Simulation summary

OOsSc3 in Cmcm by r²SCAN => formation energy -1.53 eV/atom
GaLu6Ni2(100) slab in Immm, non-spin-polarized by r²SCAN => surface energy per unit area 1.38 J m⁻²
Fe3Ni12Zn in P4/mmm by r²SCAN => magnetisation μ_0M computed with the r²SCAN functional 1.14 T, anisotropy field μ0H_A (self-consistent r2SCAN) -0.57 T, theoretical limit of the maximum energy product (self-consistent r2SCAN) 0 kJ/m³, hardness parameter κ from self-consistent r2SCAN calculations 0.00
Fe2Si2Sr in I4/mmm by r²SCAN => volume 17.3 Å³/atom
Al2C3N6 in R-3c by r²SCAN => volume 10.6 Å³/atom
AgGaMgSe3 in Cm by HSE06 => computed E_g 1.26 eV
F6MnNi(01-12) slab in R-3 by r²SCAN+U => surface energy per unit area 0.47 J m⁻²
orthorhombic platinum monosilicide, compare: elements by LDA => V_LDA 14.65 Å³/atom, LDA formation energy -0.741 eV/atom; vs experimental value: volume 14.95 Å³/atom (diffraction), formation enthalpy -0.62 eV/atom (298.15 K)
Ba2GaS5Sb in Pnma by r²SCAN+rVV10 => calculated density 4.31 g cm⁻³, decomposition energy (negative if stable) -23 meV/atom, cohesive energy (E_coh) 4.38 eV/atom
A15 trimolybdenum silicide by r²SCAN => energy released in the reaction with solid sulfur 1.37 eV per S atom, first-stage gravimetric S uptake capacity 27.1 %
C3Hf2Ta2(10-17) slab in R-3m by r²SCAN => surface energy per unit area 2.13 J m⁻²
MnAl3 in P-6m2, (10-10) surface by r²SCAN => surface energy per unit area 1.31 J m⁻²
Cl3CuMn in R-3 by r²SCAN+U => formation energy -1.26 eV/atom
Au17La2 in R-3m by r²SCAN => calculated density 15.97 g cm⁻³, decomposition energy (negative if stable) 26 meV/atom, cohesive energy (E_coh) 3.81 eV/atom, D(E_F) 0.40 per eV per atom
cubic perovskite strontium ferrate(IV) by r²SCAN => K_0 158 GPa; vs experimental value: bulk modulus 146 GPa
CaN2Ta in R-3m by PBEsol => shear modulus 158 GPa, elastic modulus (E) 380 GPa
Al12Mg16Zn in I-43m, non-spin-polarized by r²SCAN => calculated density 2.28 g cm⁻³, cohesive energy (E_coh) 2.48 eV/atom, D(E_F) 0.289 per eV per atom
strontium diazide in Fddd by r²SCAN => shear modulus 19 GPa, elastic modulus (E) 50 GPa
triiodoborane(20-21) slab in P63/m by r²SCAN+rVV10 => surface energy per unit area 0.13 J m⁻²
Ag2Au3 in P4/m by r²SCAN => magnetic moment per atom 0.00 μB per atom
Cd3Se2S in Cc by HSE06 => computed E_g (direct) 1.69 eV, computed electronic band gap E_g with SOC included 1.59 eV
Cr2O11Ta2 in R-3m by HSE06 => volume 16.1 Å³/atom
MgTe3Zn2(101) slab in Cc by r²SCAN => surface energy per unit area 0.33 J m⁻²
InMgSc in P-62m by r²SCAN => volume 22.8 Å³/atom
Hf3TiN4 in R-3m by the RPA on the bulk modulus (on r²SCAN's orbitals) => bulk modulus in the random-phase approximation 273 GPa
CdFeRh2 in Fm-3m by r²SCAN => maximum local magnetic moment 3.45 μB, saturation magnetisation μ_0M_s 0.90 T, magnitude of the spin polarisation P at the Fermi energy 43 %, energetic preference for ferromagnetism over the lowest-lying alternative ordering 227 meV per magnetic atom
tetragonal iron hemiboride(110) slab by r²SCAN => surface energy per unit area 3.05 J m⁻²
GdV2O4 in Pnma by HSE06 => computed E_g 1.62 eV
chalcopyrite zinc germanium diphosphide by r²SCAN => shear modulus 55 GPa, elastic modulus (E) 136 GPa
3R-copper(I) aluminate by G0W0@r²SCAN => computed E_g,dir − E_g (G0W0, no excitonic effects) 0.11 eV
disodium telluride in Fm-3m by r²SCAN+rVV10 => computed E_g 2.64 eV
GeHgLi2Se4 in I-42m by HSE06 => computed E_g 1.89 eV; vs experimental value: GeHgLi2Se4 (orthorhombic, Pmn21): band gap 2.27 eV